Calculated properties

Formula & Space group & Case & Method & Average volume per atom [Å³ per atom] & experimental value \\
\hline
beta-Ga$_2$O$_3$ & - & - & DFT (r2SCAN) & 10.5 & volume 10.44 Å³/atom (273 K, diffraction) \\
AgMg$_2$GaS$_4$ (silver magnesium gallium sulfide) & #121 & - & DFT (r2SCAN) & 22.1 & - \\
Ca-Cd compound Ca$_3$Cd & #62 & non-spin-polarized & DFT (r2SCAN) & 36.5 & - \\
MnFeAl12 & Amm2 & - & DFT (r2SCAN) & 14.9 & - \\
wurtzite LiBr & P63mc & - & DFT (r2SCAN) & 25.0 & LiBr (Fm-3m): volume 20.81 Å³/atom (diffraction) \\
Ca$_3$CoRhO$_6$ (calcium cobalt rhodium oxide) & #167 & - & DFT (r2SCAN) & 11.8 & - \\
YSc$_3$O (yttrium scandium oxide) & #14 & - & DFT (r2SCAN) & 20.7 & - \\
Tl-Bi compound Tl$_7$Bi & #139 & - & DFT (r2SCAN) & 30.6 & - \\
ThOs$_2$B$_2$ (thorium osmium boride) & #70 & - & DFT (r2SCAN) & 15.2 & - \\
Na$_3$BeH$_5$ (sodium beryllium hydride) & #140 & - & r2SCAN+rVV10 & 10.7 & - \\
Pu-Co compound Pu$_3$Co & #63 & - & DFT (r2SCAN) & 23.5 & volume 21.98 Å³/atom (diffraction) \\
ScCrO3 & Pnma & - & hybrid DFT (HSE06) & 9.9 & - \\
LaNiAs$_2$ (lanthanum nickel arsenide) & #129 & - & r2SCAN+rVV10 & 20.2 & - \\
Sn$_5$Se$_6$ (tin selenide) & #12 & - & r2SCAN+rVV10 & 27.2 & - \\
In$_2$Nb$_3$S$_6$ (indium niobium sulfide) & #189 & - & DFT (r2SCAN) & 23.2 & - \\
AsS$_5$Br & #1 & - & r2SCAN+rVV10 & 26.6 & - \\